We ran PBE on epsilon-silver vanadium oxide and found that its average volume per atom is 12.5 Å^3/atom. Experiment gives it a volume of 12.13 Å³/atom (diffraction).
We ran SCAN on CdZnGa4O8 (F-43m) (+2.4% uniaxial strain along [110]) and found that its average volume per atom is 11.0 Å^3/atom.